ReAl6 (space group Cmcm, orthorhombic); DFT (PBEsol); volume: 16.1 Å³ per atom
GaAlO3 (space group R3c, rhombohedral), +1% uniaxial strain along [1-100]; revPBE; calculated smallest direct gap: 4.084 eV; vs observed: GaAlO3 (alloy, R-3c): band gap 6.45 eV (film, XPS energy-loss onset)
wurtzite InN (space group P63mc); vdW-DF-cx (remark: without LO-TO splitting); highest zone-center phonon: 538 cm⁻¹; vs observed: InN (F-43m): highest zone-centre phonon 457 cm⁻¹ (film, Raman scattering)
PtSn4-type IrSn4, -0.75% biaxial strain in the (001) plane; r2SCAN meta-GGA; volume: 23.0 Å³ per atom; vs observed: unstrained IrSn4 (I41/acd): volume 22.66 Å³/atom (diffraction)
cupric oxide (space group P42/mmc, tetragonal); DFT (PBEsol); density: 6.166 g/cm³; mean distance to the nearest neighbour: 1.930 Å; lattice constant a: 2.898 Å; lattice constant c: 5.101 Å; mean distance from the Cu site to its 4 nearest neighbours: 1.930 Å; vs observed: CuO (monoclinic, C2/c): density 6.4 g/cm³ (298 K)
ScFe4Ni5Al2 (space group P4/mmm, tetragonal); DFT (PBE); magnetic moment: 0.86 μB per atom
cubic perovskite lead metagermanate, +2% uniaxial strain along [001]; SevenNet-0+D3(BJ) (machine-learned potential); energy relative to the unstrained cell: 2.237 meV/atom; uniaxial stress, positive in tension: 3.060 GPa
Cd2SbVAs4 (space group Pmm2, orthorhombic); DFT (PBEsol); volume: 26.3 Å³ per atom
Pb2ZrTaO6 (space group P4/mmm, tetragonal), at 4 GPa; r2SCAN meta-GGA; change in volume: -2.043 %
Fe2OF3 (space group Cmcm, orthorhombic); DFT (PBE) (remark: not the ground state; doubtful); magnetic moment: 1.50 μB per atom
Ga4Se3S (space group P3m1), +1% biaxial strain in the (0001) plane; optB86b-vdW; electron effective mass: 0.11 electron masses
Pt2Si (space group P-62m), +2.4% uniaxial strain along [0001]; DFT (PBEsol); calculated band gap: 0.00 eV
Zr3SnO8 (space group C2/m, monoclinic); r2SCAN meta-GGA; mean distance from the Zr site to its 6 nearest neighbours: 2.106 Å
boron arsenide (space group P63/mmc, hexagonal), -0.5% biaxial strain in the (0001) plane; r2SCAN+rVV10; lowest optical phonon at the zone centre (negative if imaginary): 27.46 cm⁻¹
Sr2ZrTiO6 (space group I4/m, tetragonal); vdW-DF; calculated band gap: 2.52 eV
Mg3Zn2Cd3Se8 (space group Pm); HSE06@PBE; calculated band gap: 2.12 eV